Calculations on InBiS in C2/m with rev-vdW-DF2 yield an E_f of -0.4 eV/atom.

With PET-OMat-S (machine-learned potential), we obtain for KVBr₆ in F-43m an E_f of -1.1 eV/atom.

With r²SCAN-L, we obtain for Bi₄Te₃S₃ in Cm (remark: doubtful: it includes the strain energy of another functional's geometry) an E_f of -0.3 eV/atom.

As measured, GaN (P63mc) has a formation enthalpy of -160 kJ/mol. With WC, we obtain for rock salt gallium nitride in Fm-3m an E_f of -0.1 eV/atom.

With AM05, we obtain for HgGeS in Cmcm (remark: doubtful: it includes the strain energy of another functional's geometry) an E_f of -0.1 eV/atom.

Calculations on Mn₅FeAu₂N₂ in I4/mmm with PET-OMat-S (machine-learned potential) yield an E_f of -0.3 eV/atom.

With PET-OMat-S (machine-learned potential), we obtain for CoNiAl₂ in P2₁/m an E_f of -0.4 eV/atom.

Experiment gives TaPd3 (I4/mmm) a formation enthalpy of -144.4 kJ/mol (direct synthesis calorimetry at 1473 K). Calculations on TaPd3 in Pmmn with MS1 yield an E_f of -0.5 eV/atom.

With OFR2, we obtain for Rh₂Cu₃Pt₃ in C222 (remark: doubtful: it includes the strain energy of another functional's geometry) an E_f of 0.0 eV/atom.

Calculations on Rb₂VI₅Br in I4mm with DFT (r2SCAN) yield an E_f of -1.3 eV/atom.

Calculations on Ba2Ag4Sn3Bi in P-4m2 with PET-OMAD-S (machine-learned potential) yield an E_f of -0.4 eV/atom.

Calculations on LiGaSTe in P3m1 with r²SCAN+D3(BJ) yield an E_f of -0.5 eV/atom.

Calculations on GeHfO₃ in R3m with MACE-MPA-0 (machine-learned potential) yield an E_f of -2.7 eV/atom.

Calculations on In₃Al₃P₄As₂ in P3m1 with DFT (LDA) (remark: doubtful: it includes the strain energy of another functional's geometry) yield an E_f of -0.3 eV/atom.

Calculations on Pd₂CoIn in P4/mmm with MACE-MPA-0 (machine-learned potential) yield an E_f of -0.2 eV/atom.

With OFR2, we obtain for LuFeNS in P4/mmm (remark: not the ground state) an E_f of -0.9 eV/atom.